Computed values

delta-titanium nitride, -1.5% [001] uniaxial strain
functional: MEAM (force field)
V/N: 9.4 A^3/atom
lab value: unstrained TiN (Fm-3m): volume 9.49 Å³/atom (diffraction)

WMo5 (P4/mmm, No. 123)
functional: MACE-MPA-0 (machine-learned potential)
V/N: 15.7 A^3/atom